Simulation summary

crystal & space group & functional & result & experiment \\
\hline
Al1 Ga1 P2 & P3m1 & DFT-PBEsol & θ$_{D}$ from elastic constants 465.8 K & - \\
ruthenium diselenide & Pnnm & DFT-PBEsol & θ$_{D}$ from elastic constants 420.0 K & - \\
Ti$_{2}$CGe MAX phase & P6$_{3}$/mmc & DFT-r2SCAN & volume 13.3 A^3/atom & - \\
B2 LuAu & Pm$\bar{3}$m & PBE+D3(BJ) & volume 21.3 A^3/atom & volume 21.35 Å³/atom (diffraction) \\